Task: estimate the GGA-PBEsol result for SrCaZrPbO6 (R3) (-0.8% uniaxial strain along [1-100]).
Answer: V/N 13.9 A^3/atom

Q: What does r2SCAN+SOC give for CaIn$_{2}$Bi (C2/m, no. 12)?
A: The V/N is 28.2 A^3/atom.

Task: estimate the PBEsol+D3(BJ) result for KAuC2 (P4/mmm).
Answer: V/N 21.9 A^3/atom

Task: estimate the rVV10 result for HfZrS$_{3}$Te (P3m1, no. 156) (+0.75% (0001) biaxial strain).
Answer: V/N 25.1 A^3/atom

Q: What does PET-OMat-S (machine-learned potential) give for Ru$_{2}$NiAl$_{3}$ (Cmmm, no. 65)?
A: The V/N is 13.1 A^3/atom.

Q: What does MACE-MPA-0 (machine-learned potential) give for AlGaAs$_{2}$O$_{8}$ (I$\bar{4}$m2, no. 119)?
A: The V/N is 10.6 A^3/atom.

Task: estimate the HSE result for K$_{4}$H$_{2}$ClBr (P2/m, no. 10) (-1.5% (001) biaxial strain).
Answer: V/N 28.4 A^3/atom

Task: estimate the GGA-PBEsol result for TiCu$_{2}$Al$_{2}$ (I4/mmm, no. 139).
Answer: V/N 13.9 A^3/atom

Q: What does SevenNet-0 (machine-learned potential) give for In$_{3}$SbTe$_{2}$ (Immm, no. 71) (0.5 GPa)?
A: The V/N is 30.0 A^3/atom.

Q: What does TM give for A15 Nb$_{3}$Pt?
A: The V/N is 17.1 A^3/atom.
Experiment gives it a volume of 16.96 Å³/atom (diffraction).

Task: estimate the HISS result for Tl4Au4Se2TeS (Imm2).
Answer: V/N 30.4 A^3/atom

Q: What does MACE-MPA-0 (machine-learned potential) give for Ba$_{4}$CaTe$_{5}$ (R$\bar{3}$m, no. 166)?
A: The V/N is 41.9 A^3/atom.

Q: What does GGA-PBEsol give for MgHgSe$_{2}$ (Pmn2$_{1}$, no. 31)?
A: The V/N is 25.2 A^3/atom.

Task: estimate the AM05 result for AuAs$_{3}$O$_{8}$ (C2/m, no. 12) (remark: doubtful: it relaxed to a cell whose proportions differ from the given one's by over 8%).
Answer: V/N 14.1 A^3/atom

Q: What does mBEEF give for SrGeV$_{2}$O$_{8}$ (C2/m, no. 12)?
A: The V/N is 14.1 A^3/atom.

Q: What does r2SCAN+D3(BJ) give for Sr$_{3}$SSe$_{2}$ (P$\bar{3}$m1, no. 164) (1 GPa)?
A: The V/N is 28.7 A^3/atom.

Q: What does MACE-MPA-0 (machine-learned potential) give for Ga$_{3}$B$_{4}$P$_{7}$ (I$\bar{4}$m2, no. 119) (-2% (100) biaxial strain)?
A: The V/N is 14.5 A^3/atom.

Q: What does r²SCAN give for SrBiSe$_{3}$ (C2/m, no. 12)?
A: The V/N is 33.0 A^3/atom.

Task: estimate the WC result for GaAl$_{3}$Sb$_{2}$As$_{2}$ (Pmm2, no. 25).
Answer: V/N 25.9 A^3/atom

Task: estimate the r2SCAN+rVV10 result for Sc$_{2}$In$_{2}$N (R$\bar{3}$m, no. 166).
Answer: V/N 18.8 A^3/atom

Q: What does GGA-PBEsol give for TiTa (Imma)?
A: The V/N is 17.0 A^3/atom.

Q: What does r²SCAN give for Co$_{2}$SbAsSe$_{2}$ (P2$_{1}$, no. 4)?
A: The V/N is 16.9 A^3/atom.

Task: estimate the r²SCAN result for GaAl$_{4}$P$_{2}$As$_{3}$ (I$\bar{4}$m2, no. 119).
Answer: V/N 21.9 A^3/atom

Q: What does LDA give for Y3InN (Pm-3m) (+2.25% biaxial strain in the (001) plane)?
A: The V/N is 21.6 A^3/atom.

Q: What does r2SCAN-L give for Au$_{2}$In$_{3}$Sn (P$\bar{4}$m2, no. 115)?
A: The V/N is 24.8 A^3/atom.

Q: What does PET-OMat-S (machine-learned potential) give for Cu$_{2}$B$_{2}$S$_{3}$Se (C2, no. 5)?
A: The V/N is 14.9 A^3/atom.

Q: What does optB88-vdW give for YTiIr2Al (I-4m2)?
A: The V/N is 18.6 A^3/atom.

Q: What does r2SCAN+rVV10 give for CaCd$_{2}$Zn$_{2}$Te$_{5}$ (R3m, no. 160)?
A: The V/N is 33.4 A^3/atom.

Task: estimate the GAM result for Cd4Hg3S6Se (R3m) (at 4 GPa).
Answer: V/N 26.0 A^3/atom

Q: What does rVV10 give for ZrSe2 (R-3m)?
A: The V/N is 26.7 A^3/atom.

Task: estimate the r2SCAN+rVV10 result for CsClF$_{6}$ (R$\bar{3}$m, no. 166) (-1% strain applied along the [11$\bar{2}$0] axis).
Answer: V/N 16.9 A^3/atom

Task: estimate the r²SCAN result for CuGaSnTe$_{4}$ (I$\bar{4}$, no. 82).
Answer: V/N 31.6 A^3/atom